Computed values

antifluorite Mg2Pb, P = 2 GPa
functional: r2SCAN
atomic volume: 25 Å³/atom
observed: Mg2Pb (Fm-3m) at ambient pressure: volume = 26.62 Å³/atom (diffraction)

Cu2PbNP (space group P4/mmm, #123), P = 6 GPa
functional: PBE
atomic volume: 15 Å³/atom